First-principles data

PBEsol+DMFT predicts that hexagonal Ni-Co-Pd compound Ni2Co3Pd [P-6m2] (-1.5% biaxial strain in the (11-20) plane, other dimensions held) has a theoretical Eg of 0.00 eV.
WC gives BeO [F-43m] (-1.5% biaxial strain in the (001) plane) a theoretical Eg of 6.60 eV. When unstrained BeO (wurtzite, P63mc) is measured, the band gap is 10.5 eV (approximate value).
PBEsol predicts that AlBN2 [P-4m2] (at 2.5 GPa) has a theoretical Eg of 2.93 eV.
SCAN+rVV10 predicts that trigonal ZrSn2S3Se3 [P3m1] (+1.5% uniaxial strain along [11-20]) has a theoretical Eg of 0.76 eV.
HSE06 predicts that rhombohedral Cr-Mo-Ru compound CrMo3Ru2 [R-3m] (+2.4% biaxial strain in the (11-20) plane) has a theoretical Eg of 0.00 eV.
r2SCAN0 predicts that rhombohedral CdSnO3 has a theoretical Eg of 3.86 eV. In experiments on CdSnO3 (R-3), the band gap is 3.07 eV (ilmenite).
DSH predicts that CaZnBr2 [R-3m] has a theoretical Eg of 4.02 eV.
rSCAN predicts that rhombohedral Ba2SbCl [R-3m] has a theoretical Eg of 1.11 eV.
HSE06 predicts that orthorhombic vanadium boride VB [Pnma] (on the lattice of MnB) has a theoretical Eg of 0.00 eV. As measured, unstrained VB (Cmcm) has a band gap of 0 eV (metallic, no gap).
HSE06 predicts that trigonal Li3Ag2AuAt6 [P31m] has a theoretical Eg of 1.79 eV.
mBJ gives orthorhombic Al2SSe2 [Imm2] (on the lattice of Ga2SSe2) a theoretical Eg of 3.20 eV.
DD-RSH-CAM gives cubic lithium titanium rhodium germanide LiTiRhGe [F-43m] (on the lattice of LiHfRhGe) a theoretical Eg of 1.52 eV.
HSEsol gives monoclinic Tl3TeBr [C2/m] (-1.5% biaxial strain in the (100) plane) a theoretical Eg of 0.89 eV.
GW (G0W0 from r2SCAN) gives Cd3HgSe4 [Cm] a theoretical Eg of 0.97 eV.
HSE06 gives monoclinic Pb3S2Se [C2/c] (-2.4% biaxial strain in the (001) plane) a theoretical Eg of 0.41 eV.
HISS gives orthorhombic calcium aluminum silicide CaAlSi [Cmcm] a theoretical Eg of 0.00 eV. Experimentally, CaAlSi (P-6m2) has a band gap of 0 eV (a metal, no gap).